DFT (PBEsol) predicts that VNb<sub>3</sub>N<sub>4</sub> (R-3m) (at 10 GPa) has a volume per atom of 9.7 Å3/atom.
r2SCAN meta-GGA gives AgBiO<sub>2</sub> (R-3m) a volume per atom of 18.4 Å3/atom.
DFT-LDA gives B2 NbRu (Pm-3m) a volume per atom of 15.1 Å3/atom. Experiment gives it a volume of 16.14 Å³/atom (diffraction).
r2SCAN meta-GGA predicts that Nb<sub>6</sub>CoCu (Pm-3) (-0.8% uniaxial strain along [001]) has a volume per atom of 16.3 Å3/atom.
PET-OMAD-S (machine-learned potential) gives MgZn4O5 (C2/m) a volume per atom of 9.6 Å3/atom.
GFN1-xTB (tight binding) gives Ti<sub>6</sub>O (P-31m) a volume per atom of 15.8 Å3/atom. As measured, it has a volume of 15.43 Å³/atom (diffraction).
GFN1-xTB (tight binding) gives W<sub>4</sub>GaS<sub>8</sub> (F-43m) a volume per atom of 17.9 Å3/atom.
MACE-MPA-0 (machine-learned potential) predicts that PdCoNi (P-6m2) has a volume per atom of 12.8 Å3/atom.
DFT (PBEsol) gives YCd<sub>3</sub> (Fm-3m) a volume per atom of 21.9 Å3/atom. As measured, it has a volume of 25.45 Å³/atom (diffraction).
SevenNet-l3i5+D3(BJ) (machine-learned potential) gives CsRbSnF<sub>6</sub> (P-3m1) (P-3m1 order with 0% unlike pairs) a volume per atom of 18.6 Å3/atom.
r2SCAN meta-GGA gives Ni3Cu3Sn2 (Pmm2) (+1% biaxial strain in the (100) plane) a volume per atom of 13.4 Å3/atom.
MS2 gives Hg<sub>2</sub>SeTe (Amm2) a volume per atom of 26.7 Å3/atom.
PET-MAD-S 1.6 (machine-learned potential) gives gray antimony (Sb) (+1.5% biaxial strain in the (11-20) plane) a volume per atom of 32.4 Å3/atom. As measured, unstrained Sb (R-3m) has a volume of 30.21 Å³/atom (299 K, diffraction).
PET-OMAD-S (machine-learned potential) predicts that pyrite-type NiAs2 (Pa-3) has a volume per atom of 15.6 Å3/atom. As measured, NiAs2 (Pa-3) has a volume of 16.01 Å³/atom (diffraction).
DFT (PBE) gives NiMo<sub>2</sub> (I4/mmm) a volume per atom of 14.4 Å3/atom.
DFT (PBEsol) predicts that tantalum tetratelluride (P4/mcc) has a volume per atom of 28.8 Å3/atom. Measurements on TaTe4 (P4cc) find a volume of 28.89 Å³/atom (diffraction).
DFT (PBEsol) predicts that HZO (P-4m2) has a volume per atom of 10.9 Å3/atom.
DFT-LDA gives PbSnS<sub>2</sub> (Pmm2) a volume per atom of 24.1 Å3/atom.
PET-OMAD-S (machine-learned potential) predicts that thortveitite (Sc2Si2O7) (C2/m) (-2% biaxial strain in the (001) plane) has a volume per atom of 11.3 Å3/atom. In the lab, unstrained Sc2Si2O7 (C2/m) shows a volume of 11.47 Å³/atom (diffraction).
MACE-MPA-0 (machine-learned potential) predicts that FeNiB<sub>2</sub> (Amm2) (-1.2% biaxial strain in the (001) plane) has a volume per atom of 7.7 Å3/atom.
rVV10 predicts that GeBi<sub>4</sub>Te<sub>7</sub> (P-3m1) has a volume per atom of 34.8 Å3/atom.
DFT (PBEsol) predicts that GeBiSbS<sub>4</sub> (I-4m2) (at 8 GPa) has a volume per atom of 20.9 Å3/atom.
PET-OMat-S (machine-learned potential) gives Li8WO6 (R-3) a volume per atom of 8.9 Å3/atom.
DFT (PBEsol) gives In<sub>4</sub>YSc<sub>3</sub>N<sub>8</sub> (P3m1) (-3% biaxial strain in the (11-20) plane) a volume per atom of 14.8 Å3/atom.
PBE+U predicts that Na<sub>2</sub>Cr<sub>2</sub>B<sub>2</sub>O<sub>7</sub> (P2<sub>1</sub>/m) has a volume per atom of 11.5 Å3/atom.
vdW-DF gives Mg2CdSnS4 (Pmm2) a volume per atom of 28.1 Å3/atom.
r2SCAN meta-GGA gives alpha-manganese(II) sulfide (remark: not the ground state) a volume per atom of 17.8 Å3/atom. Experiment gives it a volume of 17.82 Å³/atom (diffraction).
PET-OMAD-S (machine-learned potential) gives Ag<sub>2</sub>CoAl (P4/mmm) (at 4 GPa) a volume per atom of 13.8 Å3/atom.
GFN1-xTB (tight binding) predicts that In<sub>4</sub>P<sub>2</sub>AsSb (P-4m2) (at 2 GPa) has a volume per atom of 27.8 Å3/atom.
MEAM (force field) gives MnFe<sub>2</sub>Ni<sub>5</sub> (C222) (+1% biaxial strain in the (001) plane) a volume per atom of 11.6 Å3/atom.
DFT (PBEsol) predicts that Sn<sub>2</sub>SiGeO<sub>8</sub> (Immm) (-1.5% biaxial strain in the (001) plane) has a volume per atom of 10.1 Å3/atom.
DFT (PBEsol) gives InGaNAs (P3m1) (+1.6% biaxial strain in the (0001) plane) a volume per atom of 19.0 Å3/atom.